rhombohedral FeHf(BO$_{3}$)$_{2}$ (R-3) | PBE | largest atomic magnetic moment: 3.40 μ_B | net magnetization: 0.45 T | energetic preference for ferromagnetism over the lowest-lying alternative ordering: 0.0 meV per magnetic atom
tetragonal YbBiO$_{4}$ (I4$_{1}$/a) | HSE06 | largest atomic magnetic moment: 0.98 μ_B | net magnetization: 0.00 T | energetic preference for ferromagnetism over the lowest-lying alternative ordering: 0.0 meV per magnetic atom
orthorhombic Cr$_{2}$MnB$_{4}$ (Immm) | r2SCAN | largest atomic magnetic moment: 2.66 μ_B | net magnetization: 0.00 T | magnitude of the spin polarization at the Fermi level: 0.0 % | energetic preference for ferromagnetism over the lowest-lying alternative ordering: -15 meV per magnetic atom
GdBiHfO2 (Cmcm) | r2SCAN (remark: the magnetic order is undecided) | largest atomic magnetic moment: 6.88 μ_B | net magnetization: 0.00 T | magnitude of the spin polarization at the Fermi level: 0.0 % | energetic preference for ferromagnetism over the lowest-lying alternative ordering: -3 meV per magnetic atom
cubic ZnNi$_{3}$O$_{4}$ (Pm-3m) | r2SCAN | largest atomic magnetic moment: 1.58 μ_B | net magnetization: 0.00 T | energetic preference for ferromagnetism over the lowest-lying alternative ordering: -170 meV per magnetic atom
LiCr5Se8 (R3m) | r2SCAN | largest atomic magnetic moment: 3.33 μ_B | net magnetization: 0.59 T | magnitude of the spin polarization at the Fermi level: 100 % | energetic preference for ferromagnetism over the lowest-lying alternative ordering: 28 meV per magnetic atom
triclinic Mn$_{3}$ScO$_{6}$ (P1) | r²SCAN+U+rVV10 | largest atomic magnetic moment: 3.34 μ_B | net magnetization: 0.00 T | energetic preference for ferromagnetism over the lowest-lying alternative ordering: -16 meV per magnetic atom
monoclinic Na$_{3}$CuFe$_{2}$O$_{6}$ (C2/m) | r²SCAN+U (remark: the magnetic order is undecided) | largest atomic magnetic moment: 3.86 μ_B | net magnetization: 0.00 T | magnitude of the spin polarization at the Fermi level: 0.0 % | energetic preference for ferromagnetism over the lowest-lying alternative ordering: -1 meV per magnetic atom
NpHfC₂ (No. 225) | r²SCAN+rVV10 | largest atomic magnetic moment: 2.35 μ_B | net magnetization: 0.50 T | magnitude of the spin polarization at the Fermi level: 35 % | energetic preference for ferromagnetism over the lowest-lying alternative ordering: 104 meV per magnetic atom
cubic TaFe (Pm-3m) | r2SCAN | largest atomic magnetic moment: 1.59 μ_B | net magnetization: 0.40 T | magnitude of the spin polarization at the Fermi level: 67 % | energetic preference for ferromagnetism over the lowest-lying alternative ordering: 24 meV per magnetic atom
cubic MnNi$_{6}$Ge (Fm-3m) | r²SCAN+rVV10 | largest atomic magnetic moment: 3.53 μ_B | net magnetization: 0.84 T | magnitude of the spin polarization at the Fermi level: 24 % | energetic preference for ferromagnetism over the lowest-lying alternative ordering: 38 meV per magnetic atom
triclinic Cr$_{3}$F$_{8}$ (P-1) | HSE06 | largest atomic magnetic moment: 3.05 μ_B | net magnetization: 0.29 T | energetic preference for ferromagnetism over the lowest-lying alternative ordering: -11 meV per magnetic atom
Fe7O12 (R-3) | r²SCAN+U | largest atomic magnetic moment: 3.94 μ_B | net magnetization: 0.12 T | magnitude of the spin polarization at the Fermi level: 100 % | energetic preference for ferromagnetism over the lowest-lying alternative ordering: -188 meV per magnetic atom
MnFe2O4 (Cm) | r²SCAN+U | largest atomic magnetic moment: 3.99 μ_B | net magnetization: 0.76 T | energetic preference for ferromagnetism over the lowest-lying alternative ordering: -120 meV per magnetic atom [experimental value: MnFe2O4 (spinel, Fd-3m): ordered moment 4.6 μB (powder, for Mn, 4.2 K, mean over tetrahedral A site, about 81% Mn, rest Fe, neutron diffraction), saturation magnetisation 0.49 T (293 K)]
Fe3CoP2 (Pmc21) | r2SCAN | largest atomic magnetic moment: 2.59 μ_B | net magnetization: 0.94 T | magnitude of the spin polarization at the Fermi level: 47 % | energetic preference for ferromagnetism over the lowest-lying alternative ordering: 83 meV per magnetic atom
tetragonal MgMnSi (P4/nmm) | r2SCAN | largest atomic magnetic moment: 3.30 μ_B | net magnetization: 0.00 T | magnitude of the spin polarization at the Fermi level: 0.0 % | energetic preference for ferromagnetism over the lowest-lying alternative ordering: -76 meV per magnetic atom
orthorhombic CrVO$_{3}$F (Amm2) | PBE+U | largest atomic magnetic moment: 2.43 μ_B | net magnetization: 0.71 T | energetic preference for ferromagnetism over the lowest-lying alternative ordering: 18 meV per magnetic atom
orthorhombic Eu$_{2}$ReH$_{7}$ (Fmm2) | r2SCAN | largest atomic magnetic moment: 6.63 μ_B | net magnetization: 1.40 T | energetic preference for ferromagnetism over the lowest-lying alternative ordering: 12 meV per magnetic atom
rhombohedral Ba$_{3}$Gd$_{4}$O$_{9}$ (R32) | r2SCAN | largest atomic magnetic moment: 6.83 μ_B | net magnetization: 0.00 T | energetic preference for ferromagnetism over the lowest-lying alternative ordering: -2 meV per magnetic atom
triclinic BiNiO$_{3}$ (P-1) | r²SCAN+U | largest atomic magnetic moment: 1.66 μ_B | net magnetization: 0.00 T | energetic preference for ferromagnetism over the lowest-lying alternative ordering: -57 meV per magnetic atom [experimental value: ordered moment 1.76 μB (for Ni, 5 K, neutron powder diffraction)]
orthorhombic Co$_{2}$IBr$_{2}$Cl (P222$_{1}$) | r²SCAN+U+rVV10 | largest atomic magnetic moment: 2.56 μ_B | net magnetization: 0.00 T | energetic preference for ferromagnetism over the lowest-lying alternative ordering: -25 meV per magnetic atom
EuB2O3F2 (P63cm) | r2SCAN (remark: the magnetic order is undecided) | largest atomic magnetic moment: 6.80 μ_B | net magnetization: 1.03 T | energetic preference for ferromagnetism over the lowest-lying alternative ordering: 0.0 meV per magnetic atom
CoAuF6 (P-1) | r²SCAN+U | largest atomic magnetic moment: 2.97 μ_B | net magnetization: 0.00 T | energetic preference for ferromagnetism over the lowest-lying alternative ordering: -1 meV per magnetic atom
CoICl (Pna21) | r²SCAN+rVV10 | largest atomic magnetic moment: 2.39 μ_B | net magnetization: 0.00 T | energetic preference for ferromagnetism over the lowest-lying alternative ordering: -41 meV per magnetic atom
Rb3Cu4O8 (P-1) | r2SCAN | largest atomic magnetic moment: 0.10 μ_B | net magnetization: 0.05 T | magnitude of the spin polarization at the Fermi level: 99 % | energetic preference for ferromagnetism over the lowest-lying alternative ordering: 12 meV per magnetic atom
cubic K$_{2}$MoTcO$_{6}$ (Fm-3m) | r²SCAN+U | largest atomic magnetic moment: 1.16 μ_B | net magnetization: 0.00 T | magnitude of the spin polarization at the Fermi level: 0.0 % | energetic preference for ferromagnetism over the lowest-lying alternative ordering: -200 meV per magnetic atom
orthorhombic Co$_{2}$IrPd$_{2}$ (Immm) | r2SCAN | largest atomic magnetic moment: 2.22 μ_B | net magnetization: 0.96 T | magnitude of the spin polarization at the Fermi level: 58 % | energetic preference for ferromagnetism over the lowest-lying alternative ordering: 18.3 meV per magnetic atom
tetragonal Tl$_{2}$VF$_{6}$ (I4/mmm) | r²SCAN+U (remark: the magnetic order is undecided) | largest atomic magnetic moment: 0.79 μ_B | net magnetization: 0.08 T | energetic preference for ferromagnetism over the lowest-lying alternative ordering: 0.0 meV per magnetic atom
orthorhombic BeCoF$_{4}$ (Cmcm) | r²SCAN+U | largest atomic magnetic moment: 2.62 μ_B | net magnetization: 0.00 T | energetic preference for ferromagnetism over the lowest-lying alternative ordering: -1 meV per magnetic atom
rhombohedral TlMoCl$_{6}$ (R-3) | r²SCAN+U+rVV10 | largest atomic magnetic moment: 2.10 μ_B | net magnetization: 0.00 T | energetic preference for ferromagnetism over the lowest-lying alternative ordering: -11 meV per magnetic atom
monoclinic CuBr$_{2}$ (C2/m) | r²SCAN+rVV10 | largest atomic magnetic moment: 0.47 μ_B | net magnetization: 0.00 T [experimental value: ordered moment 0.39 μB (for Cu, at 1.8 K, by neutron diffraction, on a powder)]
orthorhombic BaFe$_{2}$O$_{4}$ (Ima2) | r²SCAN+U | largest atomic magnetic moment: 3.65 μ_B | net magnetization: 0.00 T | energetic preference for ferromagnetism over the lowest-lying alternative ordering: -320 meV per magnetic atom [experimental value: BaFe2O4 (Cmc21): ordered moment 4.58 μB (for Fe)]